Simulation summary

| crystal | space group | system | functional | remark | calculated electronic band gap [eV] | experimental value |
|---|---|---|---|---|---|---|
| SnCoGe | F-43m | (110) surface, 10.4 Å film | optB88-vdW | - | 0.0 | - |
| CdRbGeAs$_2$ | P$\bar{1}$ | (010) slab, 15.6 Å film | hybrid DFT (HSE06) | - | 1.5 | - |
| BiSnGa | - | (110) slab, about 12 Å thick, with Al for the outermost Ga | vdW-DF | - | 0.0 | - |
| Cu$_2$TlCsCl$_4$ | I222 | (100) slab, 7.4 Å film | DFT (r2SCAN) | - | 3.2 | - |
| CdTlBr$_3$ | Pnma | (001) slab, 22.8 Å film | hybrid DFT (HSE06) | - | 3.7 | - |
| Zn$_8$Au$_3$ | C2/m | - | hybrid DFT (HSE06) | - | 0.0 | - |
| UNI | P4/nmm | 2D sheet, 2 layers | HSE06+D3(BJ) | doubtful | 1.0 | - |
| PbSnLi$_4$I$_8$ | P$\bar{1}$ | - | DFT (PBEsol) | - | 2.0 | - |
| NiScLaP$_2$ | P6$_3$mc | (10$\bar{1}$0) slab, 13.8 Å film | DFT (PBEsol) | - | 0.0 | - |
| Sc$_2$AsPO$_8$ | Amm2 | - | hybrid DFT (HSE06) | - | 5.2 | - |
| Pt$_2$MnSc | I4/mmm | - | PBEsol+DMFT | - | 0.0 | - |
| InAl4AsSb3P | Cm | - | r²SCANh | - | 1.7 | - |
| Ga$_7$AlB$_{16}$ | P6/mmm | - | OFR2 | - | 0.0 | - |
| NiFe$_3$Mn | R3m | (11$\bar{2}$0) slab, 7.3 Å film | DFT (PBEsol) | doubtful | 0.0 | - |
| TlHg$_2$WF$_6$ | Immm | - | hybrid DFT (HSE06) | - | 0.0 | - |
| Ni$_2$Pt$_3$Co | C2/m | - | DFT-LDA | - | 0.0 | - |
| Li$_2$Na$_2$Cs$_4$TeSe$_3$ | Fmm2 | - | hybrid DFT (HSE06) | - | 3.2 | - |
| In$_3$Ir | Pnma | (100) slab, 7.5 Å film | hybrid DFT (HSE06) | - | 0.0 | bulk In3Ir (P42/mnm): band gap = 0 eV (metallic, no gap) |
| CuHgSI | Pna21 | - | DFT (PBEsol) | - | 0.5 | - |
| Fe5Rh | C2/m | (100) surface, 12.9 Å film | hybrid DFT (HSE06) | - | 0.0 | - |
| RaLi$_2$GeTe$_2$Se$_2$ | Fmm2 | - | hybrid DFT (HSE06) | - | 1.8 | - |
| Os$_2$SrO$_6$ | P$\bar{3}$1m | (11$\bar{2}$0) slab, 10.6 Å film | r²SCAN+D3(BJ)-ATM | doubtful: the gap is so narrow that the bands may be crossed or inverted | 0.1 | - |
| Mo$_2$Ta$_5$ | I4/mmm | - | HSEsol | - | 0.0 | - |
| Sr4MgIn3 | R-3m | - | vdW-DF-C09 | - | 0.0 | - |